Computed values

rev-vdW-DF2 run on Ba(IO3)2·H2O [C2/c, No. 15] finished: heat of formation = -1.14 eV atom⁻¹ [measured: formation enthalpy -1337 kJ/mol for Ba(IO3)2(H2O) (monoclinic, 298 K)]
r²SCAN+rVV10 run on T′-Nd2CuO4 [I4/mmm] finished: heat of formation = -2.88 eV atom⁻¹
HSE06, corrected for spin-orbit coupling run on α-strontium metatantalate finished: heat of formation = -3.12 eV atom⁻¹
optB86b-vdW run on Ti2InC MAX phase finished: heat of formation = -0.74 eV atom⁻¹
HSE06+D3 run on Rb4Ge(P2Se6)2 [Pca2_1, No. 29] finished: heat of formation = -0.64 eV atom⁻¹
revTPSS run on Na2ZnGe2Se6 [I4/mcm, No. 140] finished: heat of formation = -0.66 eV atom⁻¹
r²SCAN+D3 run on Sc2Co [I4/mcm, No. 140] finished: heat of formation = -0.14 eV atom⁻¹ [measured: formation enthalpy -80.09 kJ/mol (powder, direct synthesis calorimetry)]
vdW-DF3-opt2 run on Na2MnGe2Se6 [I4/mcm, No. 140] finished: heat of formation = -0.54 eV atom⁻¹
optB88-vdW run on L12-ordered CoPt3 finished: heat of formation = -0.05 eV atom⁻¹
HSE06+D3 run on Sc5Pb3 [P6_3/mcm, No. 193] finished: heat of formation = -0.65 eV atom⁻¹ [measured: formation enthalpy -490.4 kJ/mol (high-temperature direct synthesis calorimetry)]
HSEsol run on 1T-titanium disulphide finished: heat of formation = -1.50 eV atom⁻¹ [measured: formation enthalpy -407.1 kJ/mol (hexagonal, 298 K)]
BLYP run on Ba8Sn4S15 [Pca21] (remark: it relaxed far from the starting structure) finished: heat of formation = -1.54 eV atom⁻¹
OFR2 run on Heusler Co2FeGe [Fm-3m] finished: heat of formation = -0.18 eV atom⁻¹ [measured: formation enthalpy -46 kJ/mol (give or take 0.022, at 298 K, by direct synthesis calorimetry)]
rev-vdW-DF2 run on CaMgSi [Pnma] finished: heat of formation = -0.48 eV atom⁻¹
optB86b-vdW run on Ni31Si12 [P321] finished: heat of formation = -0.48 eV atom⁻¹ [measured: formation enthalpy -1850 kJ/mol, or -0.4459 eV/atom]
BLYP run on CsHoZnTe3 [Cmcm, No. 63] finished: heat of formation = -1.17 eV atom⁻¹
SCAN run on monoclinic samarium sesquioxide finished: heat of formation = -3.73 eV atom⁻¹ [measured: formation enthalpy -433.9 kcal/mol (monoclinic, 298.15 K)]
HSEsol run on La4Cu6MnS10 [P-1, No. 2] finished: heat of formation = -1.47 eV atom⁻¹
PET-OMat (a learned potential that was trained on PBE), at its own relaxed structure and not DFT's run on Pt2Al3 [P-3m1] finished: heat of formation = -1.00 eV atom⁻¹ [measured: formation enthalpy -475 kJ/mol, or -0.9846 eV/atom (quoted from the de Boer and Pretorius compilations)]
HSE06+D3 run on alpha′-NaV2O5 finished: heat of formation = -2.41 eV atom⁻¹
optB86b-vdW run on Cu2MnIn [Fm-3m] finished: heat of formation = 0.08 eV atom⁻¹
AM05 run on B2 TmAu finished: heat of formation = -0.88 eV atom⁻¹
OFR2 run on Tl2Hg3Te4 [C2/c, No. 15] finished: heat of formation = -0.22 eV atom⁻¹
vdW-DF-cx run on Zr5Pb3 [P6_3/mcm, No. 193] finished: heat of formation = -0.32 eV atom⁻¹ [measured: formation enthalpy -404.8 kJ/mol (high-temperature direct synthesis calorimetry)]
OFR2 run on kesterite CZGeSe finished: heat of formation = -0.38 eV atom⁻¹
revPBE run on beta-NaFeO2-type lithium indium disulfide finished: heat of formation = -0.92 eV atom⁻¹
r²SCAN0 run on CsCl-type LuPd [Pm-3m] finished: heat of formation = -1.03 eV atom⁻¹
r²SCANh run on lithium gallium disulfide [Pna2_1, No. 33] finished: heat of formation = -1.22 eV atom⁻¹
DFT (r2SCAN) run on tetragonal scheelite bismuth vanadium tetraoxide [I4_1/a, No. 88] finished: heat of formation = -2.12 eV atom⁻¹
r²SCANh run on ScF3 [Pm-3m] finished: heat of formation = -4.32 eV atom⁻¹ [measured: formation enthalpy -1629.2 kJ/mol, or -4.2214 eV/atom (298 K)]
HSEsol run on neodymium ditelluride [P4/nmm, No. 129] finished: heat of formation = -1.49 eV atom⁻¹
vdW-DF2 run on CsCuZrS3 [Cmcm] finished: heat of formation = -1.41 eV atom⁻¹